Calculated properties

DFT-r2SCAN predicts that Rb2Al2Se3S in P1, no. 1 (under 3 GPa pressure) has a computed smallest direct gap of 3.727 eV.
DFT-r2SCAN predicts that Cd7Se6Te in C2/m has a formation energy of -0.6 eV per atom.
DFT-PBEsol predicts that Pd5Ni2Sb in I4/mmm, no. 139 has a transverse speed of sound in a polycrystal of 2.246 km/s and an elastic Debye temperature of 311.2 K.
DFT-PBEsol predicts that Ru6CoNi3 in P4mm (-2.4% biaxial strain in the (001) plane) has a lattice constant a of 2.536 Å, a lattice constant c of 18.57 Å, a density of 11.70 g/cm³, a mean distance to the nearest neighbour of 2.535 Å, a shortest distance from Ni to its first shell of neighbours of 2.536 Å and a longest distance from Ni to its first shell of neighbours of 2.582 Å.
DFT-r2SCAN predicts that C2Si3 in Imma, no. 74 has a density of states within about 0.2 eV of the Fermi level of 0.180 states/eV per atom.
DFT-r2SCAN predicts that chalcopyrite silver gallium telluride has a formation energy of -0.3 eV per atom. Experiment gives it a formation enthalpy of -140.2 kJ/mol, or -0.3633 eV/atom.
DFT (LDA) gives Sc4Rh8Zn2InGa in I4/mmm, no. 139 a computed band gap of 0.0 eV.
PBEsol+DMFT gives MnZn4Cd2 in I4/mmm, no. 139 (remark: not the ground state) a largest lasting moment of a d shell in the paramagnet of 1.732 μB, a largest instantaneous moment of a d shell of 2.614 μB and a mass enhancement of the quasiparticles of 2.498.
TPSS gives In3BN2P2 in P3m1 a density of states within about 0.2 eV of the Fermi level of 0.094 states/eV per atom.
SCAN+rVV10 predicts that TcAuF6 in R-3, no. 148 (remark: doubtful: the average over energy may be far from the value at the Fermi level itself, and can even change the other way) has a density of states within about 0.2 eV of the Fermi level of 1.414 states/eV per atom.
DFT (LDA) predicts that 2H-copper aluminum oxide has a volume of 10 Å³ per atom. In the lab, it shows a volume of 9.99 Å³/atom (diffraction).
rMS-RPBEl gives FePt2Ni in P4/mmm (-1.5% biaxial strain in the (001) plane) a magnetic moment of 1.3 μB per atom.
DFT-HSE06 gives cubic perovskite potassium tantalate a volume of 13 Å³ per atom. In experiments on it, the volume is 12.69 Å³/atom (298 K, diffraction).
DFT-PBEsol predicts that Ga2Al6N6AsP in Cm (+1% uniaxial strain along [100]) has an energy relative to the unstrained cell of 0.972 meV/atom and a uniaxial stress, positive in tension of 2.486 GPa.
evGW0@r2SCAN predicts that CaGe4O9 in C2, no. 5 ((010)-plane biaxial strain: +1%, cell clamped out of plane) has a computed smallest direct gap of 5.888 eV.
optPBE-vdW predicts that ScMoFe in Imma, no. 74 (remark: doubtful: it includes the strain energy of another functional's geometry) has a formation energy of -0.1 eV per atom.
N12 gives IrGa4Al in I4/mcm, no. 140 (-1.2% isotropic strain within the (001) plane) a volume of 16 Å³ per atom.
PET-MAD-S 1.6 (machine-learned potential) predicts that CdSnSTe in P4/mmm, no. 123 (remark: without LO-TO splitting) has a highest zone-center phonon of 163 cm⁻¹.
MS1 gives Cu3TeF8 in C222, no. 21 (remark: doubtful: it includes the strain energy of another functional's geometry) a formation energy of -1.4 eV per atom.
DFT (LDA) predicts that K2S5 in C2/m (remark: without LO-TO splitting) has a highest zone-center phonon of 467 cm⁻¹.
DFT-HSE06 predicts that Cd8GaSi in P1 (on the lattice of In8GaSi) has a density of states within about 0.2 eV of the Fermi level of 0.334 states/eV per atom.
r2SCAN+rVV10 gives Pb5H10N2Te2 in C2/c, no. 15 (under 6 GPa pressure) a computed smallest direct gap of 1.335 eV.
r2SCAN+D3(BJ) gives C4H8N3O4As in P1 (remark: doubtful) a hole mass (harmonic mean over directions) of 4.950 m_e.
DFT-r2SCAN gives calcium scandate in Pnma, no. 62 a computed band gap of 4.0 eV.